In7Si (Im-3m, No. 229) by r²SCAN → E_f 0.20 eV per atom
Ta2Mo2O11 (R-3m) by r2SCAN+rVV10 → bulk modulus K 55 GPa
Re7W2Zr4 (R-3m, No. 166) by r²SCAN → mean atomic volume 17.3 Å³/atom
larnite (calcium orthosilicate) by DD-r2SCANH → bandgap difference (lowest direct − fundamental, DD-r2SCANH) 0.00 eV
ScF3 (P-3m1) by r²SCAN → bulk modulus K 111 GPa; vs experiment: ScF3 (Pm-3m): bulk modulus 61 GPa (290 K, neutron powder diffraction)
CoGe7 (P-3m1, No. 164) by r²SCAN → magnetic moment 0.00 μB per atom
V4NaS8 (Cm, No. 8) by r²SCAN → E_f -1.14 eV per atom
ZnHfRuO6 (Pnc2) by r²SCAN → E_f -1.94 eV per atom